Crystal & Symmetry & System & Method & Remark & Result & experiment \\
\hline
GeSi₃C₃Sn & Pm & - & LDA & - & minimum first-shell distance around Ge 2.274 angstrom; longest Ge bond length in the first coordination shell 2.315 angstrom & - \\
In4Al3GaO12 & R3 & - & SevenNet-l3i5 (machine-learned potential) & - & formation energy -2.09 eV atom⁻¹ & - \\
ReSSe & P6̄m2 & on the lattice of WSSe & PBE & - & calculated Eg 0.00 eV & unstrained ReSSe (alloy, P-1): optical gap 1.39 eV (exciton peak in optical absorption) \\
ZnTiO3 & Pm-3m & - & PET-OMat-S (machine-learned potential) & - & cell volume per atom 11.4 A^3/atom & - \\
Al5BN3P3 & Cm & on the lattice of Ga5BN3P3 & PBEsol & - & electronic density of states near the Fermi level (within about 0.4 eV) 0.063 states/eV per atom & - \\
Al6P3AsSb2 & Pm & - & r2SCAN0 & - & calculated smallest direct gap 2.223 eV & - \\
CaCd2P2 & P-3m1 & - & PBEsol0 & - & calculated Eg 2.26 eV & band gap 1.58 eV (powder, photoluminescence) \\
w-boron arsenide & - & - & PBEsol & - & cell volume per atom 13.6 A^3/atom & BAs (F-43m): volume 13.63 Å³/atom (diffraction) \\
Si₄CSn₃ & Pm & - & r2SCAN & - & unit-cell edge length a 5.649 angstrom; unit-cell parameter b 3.869 angstrom; c 8.039 angstrom; density ρ 4.541 g/cc; average nearest-neighbour interatomic distance 2.240 angstrom; lattice parameter β (conventional cell) 90.62 degrees & - \\
VSi & Cmmm & - & PBEsol & - & electronic density of states near the Fermi level (within about 0.2 eV) 0.725 states/eV per atom & - \\
CaAgZn & C2/m & - & PBEsol & - & electronic density of states near the Fermi level (within about 0.2 eV) 0.555 states/eV per atom & - \\
GaIn₂LuO₆ & R3 & - & MACE-MPA-0+D3(BJ) (machine-learned potential) & - & lowest zone-center optical phonon frequency (negative if imaginary) 124.2 cm^-1 & - \\
gamma-lithium orthovanadate & - & +1.5% uniaxial strain along [001] & PBEsol & - & E(ε) − E(0) 0.322 meV atom⁻¹; tension-positive uniaxial stress 0.909 GPa & - \\
ErZn5 & P6/mmm & -1.5% uniaxial strain along [0001] & PBEsol & - & net magnetic moment μ 0.40 μB per atom & - \\
Ga₂CoFe & P2₁ & - & LDA & doubtful: it includes the strain energy of another functional's geometry & formation energy -0.18 eV atom⁻¹ & - \\
SnW2SiO8 & Imm2 & - & MACE-MPA-0 (machine-learned potential) & without LO-TO splitting & highest phonon wavenumber at q = 0 (without LO–TO splitting) 750 cm^-1 & - \\
VKRb₂O₈ & I4̄2m & - & r2SCAN & - & me* 4.22 m0 & - \\
SnMg₂S₄ & Pnma & +2.4% uniaxial strain along [010], other dimensions held & PBE & - & calculated Eg 2.05 eV & unstrained SnMg2S4 (orthorhombic, Pnma): band gap 2.05 eV (approximate) \\
In₂NSb & P3m1 & - & PBE & - & density ρ 6.113 g/cc; average nearest-neighbour interatomic distance 2.374 angstrom; unit-cell edge length a 3.973 angstrom; c 7.260 angstrom; average Sb-site bond length (4 nearest neighbors) 2.846 angstrom & - \\
cubic niobium monocarbide & - & - & RPBE & - & cell volume per atom 11.4 A^3/atom & volume 11.16 Å³/atom (diffraction) \\
ordered Ga₀.₅Al₀.₅N & P3m1 & +1% biaxial strain in the (0001) plane & PBE & - & cell volume per atom 11.4 A^3/atom & - \\
VZr₂CN₂ & P3̄m1 & - & PET-OMat-S (machine-learned potential) & - & elastic stiffness constant C44 166.2 GPa; ν_VRH 0.239; longitudinal sound velocity vl (polycrystalline) 7.901 km/s; transverse acoustic velocity vT in polycrystalline form 4.629 km/s; Debye temperature derived from elastic moduli 679.6 K & - \\
ordered In₀.₅Al₀.₅N & P3m1 & - & PBEsol & - & me* 0.15 m0 & - \\
Ge3Sn & P2/m & - & r2SCAN & - & cell volume per atom 25.8 A^3/atom & - \\
Al₃GaIn₂N₆ & P31m & +2.4% uniaxial strain along [0001], other dimensions held & PBE & - & average nearest-neighbour interatomic distance 1.971 angstrom; minimum first-shell distance around N 1.913 angstrom; longest N bond length in the first coordination shell 2.222 angstrom & - \\
ordered AlP₀.₇₅As₀.₂₅ & Amm2 & +1% biaxial strain in the (001) plane & GW (G0W0 from PBE) & doubtful: the step to a band edge, which was taken from another method's bands, may not hold here & calculated Eg 2.08 eV & - \\
lithium bismuthate & R3̄c & on the lattice of LiNbO3 & SevenNet-l3i5 (machine-learned potential) & without LO-TO splitting & highest phonon wavenumber at q = 0 (without LO–TO splitting) 693 cm^-1 & - \\
GeSi2 & P-3m1 & +2.4% biaxial strain in the (0001) plane & MACE-MPA-0 (machine-learned potential) & without LO-TO splitting & highest phonon wavenumber at q = 0 (without LO–TO splitting) 410 cm^-1 & - \\
MoZrTi₂Si₄ & Pm & - & PBE & - & minimum first-shell distance around Si 2.400 angstrom; longest Si bond length in the first coordination shell 2.851 angstrom & - \\
TaNb3S4Se4 & P3m1 & +1.2% biaxial strain in the (0001) plane & PBE+D3(BJ) & - & cell volume per atom 20.3 A^3/atom & - \\
Ca₂Mg₄SbBi₃ & Cm & - & PET-MAD-S 1.6+D3(BJ) (machine-learned potential) & - & lowest zone-center optical phonon frequency (negative if imaginary) 42.41 cm^-1 & - \\
NiPtCo₆ & P6̄m2 & - & r2SCAN & - & cell volume per atom 11.4 A^3/atom & - \\